Calculated properties

orthorhombic Pb$_4$SSe$_3$ (Pmm2) was studied in rev-vdW-DF2, where its cell volume per atom equals 28.7 Å3/atom.

rhombohedral ScGaN$_2$ (R$\bar{3}$m) was studied in DFT-LDA, where its calculated minimum vertical band gap equals 1.142 eV.

tetragonal Na$_2$Cu$_2$SeTe (P4mm) was studied in r²SCAN+rVV10, where its average electron effective mass equals 0.13 m₀.

tetragonal Pb$_2$SnTiO$_6$ (P4mm) was studied in PBEsol+U, where its cell volume per atom equals 13.3 Å3/atom.

In experiments on SrHfO3 (Pnma), the band gap is 6.1 eV (film, spectroscopic ellipsometry). Within HSE06@PBE, cubic SrHfO3 (Pm-3m) is found to have a calculated minimum vertical band gap of 5.871 eV.

Within GGA-PBE, Tm2Ni17B3 (R-3m) is found to have a cell volume per atom of 11.8 Å3/atom.

cubic perovskite RbMnF$_3$ was studied in r²SCAN, where its highest spin moment of any atom equals 4.547 μ_B.

Within GGA-PBE, rhombohedral SiC (R$\bar{3}$m) (+1.6% uniaxial strain along [11-20]) is found to have an avg. transverse strain ε$_T$ of -0.195 %.

Within r²SCAN, L1₁-ordered PtCu (at 12 GPa) is found to have a cell volume per atom of 13.0 Å3/atom.

trigonal Y$_2$Al$_3$BN$_6$ (P3m1) was studied in MACE-MPA-0 (machine-learned potential), where its cell volume per atom equals 12.4 Å3/atom.

TaNbAsP (Imm2) (at 10 GPa) was studied in DFT-LDA, where its cell volume per atom equals 15.5 Å3/atom.

Within Stillinger-Weber (force field), trigonal CdHgTe$_2$ (P3m1) (at 1 GPa) (remark: without LO-TO splitting) is found to have a highest optical phonon frequency at Γ of 202 cm^-1.

rhombohedral Al$_4$InN$_5$ (R$\bar{3}$m) was studied in GGA-PBEsol, where its ρ$_{calc}$ equals 5.326 g/cm3, its ⟨d$_{NN}$⟩ equals 2.067 Å, its lattice parameter along the a axis equals 2.946 Å, its cell parameter along the c axis equals 36.44 Å and its average nearest-neighbor distance at the 6-coordinate Al site equals 2.053 Å.

hexagonal ZnS (+2.4% uniaxial strain along [11-20]) was studied in Stillinger-Weber (force field), where its energy relative to the unstrained structure equals 2.143 meV/atom and its uniaxial stress (+ tensile, − compressive) equals 1.558 GPa.

monoclinic CdZnNb$_2$S$_7$ (C2) (-1.5% biaxial strain in the (001) plane) was studied in GGA-PBEsol, where its distance from sulfur to the furthest atom in its first coordination sphere equals 2.582 Å and its out-of-plane strain ε$_⊥$ for the (001) orientation equals 1.657 %.

Within GGA-PBEsol, trigonal Mg$_8$S$_5$Se$_3$ (P3m1) is found to have a ρ$_{calc}$ of 2.575 g/cm3, a ⟨d$_{NN}$⟩ of 2.472 Å, a lattice parameter along the a axis of 4.073 Å, a cell parameter along the c axis of 26.56 Å and an average nearest-neighbor distance at the 4-coordinate Mg site of 2.494 Å.